Calculations on YRu2Ga2B (P4/mmm) with SevenNet-l3i5 (machine-learned potential) yield a volume of 15.9 Å³ per atom.

Calculations on CaTiPt2Sn (I-4m2) with HISS yield a volume of 20.4 Å³ per atom.

With Stillinger-Weber (force field), we obtain for CdZnS2 (P-4m2, tetragonal) (uniaxial [001] strain of +0.8%) a volume of 22.2 Å³ per atom.

With r²SCAN, we obtain for Ca3SiO (Imma, orthorhombic) a volume of 20.7 Å³ per atom. When Ca3SiO (Pnma) is measured, the volume is 20.98 Å³/atom (diffraction).

With HSE, we obtain for NbPt (Amm2, orthorhombic) (uniaxial [001] strain of +1%) a volume of 16.5 Å³ per atom.

With PET-MAD-S 1.6 (machine-learned potential), we obtain for CsLiTeCl6 (P312, trigonal) a volume of 33.3 Å³ per atom.

With optB88-vdW, we obtain for Hf2GaC (P63/mmc) a volume of 16.4 Å³ per atom.

Calculations on Mg2Ni (C2/m, monoclinic) with GGA-PBEsol yield a volume of 16.4 Å³ per atom. Experimentally, Mg2Ni (P6222) has a volume of 17.17 Å³/atom (diffraction).

With HSE, we obtain for HfFe5 (F-43m, cubic) (external pressure of 5 GPa) a volume of 13.4 Å³ per atom.

Calculations on HfIr3 (Pm-3m) with TM yield a volume of 15.1 Å³ per atom. Experimentally, HfIr3 (Pm-3m) has a volume of 15.13 Å³/atom (diffraction).

Calculations on TaRhPdAg (Pmmm, orthorhombic) with r²SCAN yield a volume of 15.6 Å³ per atom.

With PET-OMat-S (machine-learned potential), we obtain for L10 MnNi (P4/mmm) a volume of 12.4 Å³ per atom. As measured, it has a volume of 11.89 Å³/atom (diffraction).

With HSE, we obtain for Cd4Zn3S5Te2 (R3m, rhombohedral) a volume of 25.5 Å³ per atom.

Calculations on Cu2Al3 (P-3m1, trigonal) (uniaxial [11-20] strain of -1%) with r²SCAN yield a volume of 14.5 Å³ per atom.

With OFR2, we obtain for Ti2NiAg (Fm-3m, cubic) a volume of 15.0 Å³ per atom.

Calculations on vacancy-ordered double perovskite cesium titanium bromide with PET-OMat-S+D3(BJ) (machine-learned potential) yield a volume of 34.2 Å³ per atom.